According to HSE, monoclinic zinc tungsten oxide has a computed minimum direct band gap of 4.43 eV.
According to HSE, cubic lanthanum aluminium oxide [Pm-3m, #221] has a computed minimum direct band gap of 5.03 eV, a density of 6.59 g/cm3 and an energy above the convex hull of competing phases of -40 meV per atom. Experimentally, LaAlO3 (R-3c) has a band gap of 5.6 eV (single crystal, optical measurement). Experimentally, LaAlO3 (perovskite, R-3c) has a density of 6.532 g/cm³ (from unit-cell volume).
According to r2SCAN+U, sodium ferrite [P4_12_12, #92] has a computed minimum direct band gap of 3.57 eV.
According to HSE, AcP [P63/mmc] has a computed minimum direct band gap of 1.08 eV.